CsCdYF₆ (space group P312), on the lattice of RbCdYF6 / DSH / computed Eg (direct) 11.20 eV
CaPbSO6 (space group P312) / HSE06 / computed Eg (direct) 3.426 eV
Al₄P₃Sb (space group Amm2), +2% uniaxial strain along [100] / AM05 / computed Eg (direct) 0.607 eV
vacancy-ordered double perovskite Cs₂ZrBr₆ (space group Fm3̄m) / r²SCANh / computed Eg (direct) 3.879 eV; vs experiment: Cs2ZrBr6 (Fm-3m): optical gap 3.76 eV (nanostructure, UV-visible absorption onset)
ferroelectric orthorhombic HfO₂, +1% uniaxial strain along [100] / HSE06 / computed Eg (direct) 6.310 eV; vs experiment: unstrained HfO2 (phase not stated): smallest direct gap 5.9 eV
Y2S3 (space group C2/m), on the lattice of Sc2S3 / M08-HX / computed Eg (direct) 4.551 eV; vs experiment: unstrained Y2S3 (monoclinic, P21/m): band gap 2.58 eV
Na₂BaSrSb₂ (space group P4̄m2) / r²SCAN / computed Eg (direct) 1.803 eV
Hg₃Zn₃Se₄Te₂ (space group Cm) / r²SCAN / computed Eg (direct) 0.300 eV
SrScF₅ (space group P1̄) / GW (G₀W₀@HSE06) / computed Eg (direct) 10.91 eV
K2MgSnTe4 (space group I-42m) / B3PW91 / computed Eg (direct) 2.257 eV
AgIn₃Sb₂Te₂ (space group P4̄m2), +2% biaxial strain in the (001) plane / HISS+SOC / computed Eg (direct) 0.426 eV / ΔE vs. the undeformed cell 4.868 meV per atom / half-trace of the in-plane stress tensor (compression negative) 1.131 GPa
AuAlS₂ (space group C2/c), +0.75% biaxial strain in the (001) plane / evGW0@PBEsol / computed Eg (direct) 1.885 eV